perovskite NdScO3: calculated and measured properties

Static dielectric constant. Calculations give 29.7 with revPBE, 21.8 with HSEsol, 23.3 with HSE06, 22.7 with r2SCANh, 27.5 with PBE, 23.9 with r2SCAN, 23.5 with LDA, 24.9 with PBEsol, 25.5 with revPBE+D3, 23.4 with r2SCAN+D4, 23.1 with r2SCAN+D3, 30.4 with RPBE, 23.1 with PBE0 and 21.3 with HSE06+D3. Measurements give 27 (perovskite, polycrystal) and 24.6 (capacitance at room temperature).

Density. Calculations give 6.07 g/cm³ with r2SCAN+U, 6.25 g/cm³ with PBEsol, 6.12 g/cm³ with r2SCAN+rVV10, 6.07 g/cm³ with r2SCAN and 6.1 g/cm³ with PBE0. Experiment gives 6.122 g/cm³ (perovskite, from unit-cell volume).

Highest zone-center phonon (calculated without LO-TO splitting). Calculations give 675 cm⁻¹ with PBE0 and 669 cm⁻¹ with r2SCAN. Measurements give 667 cm⁻¹ (295 K, polarized Raman).

Volume. Calculations give 12.97 Å³/atom with r2SCAN, 12.97 Å³/atom with r2SCAN+U, 12.82 Å³/atom with vdW-DF-cx, 12.91 Å³/atom with PBE0, 12.91 Å³/atom with vdW-DF3-opt2, 12.94 Å³/atom with optB86b-vdW, 12.86 Å³/atom with r2SCAN+rVV10, 13.19 Å³/atom with PBE, 12.95 Å³/atom with PBE+D3, 12.41 Å³/atom with LDA, 13.61 Å³/atom with BLYP, 12.74 Å³/atom with PBEsol, 13.27 Å³/atom with B3LYP and 12.88 Å³/atom with SCAN. Experiment gives 12.91 Å³/atom (diffraction).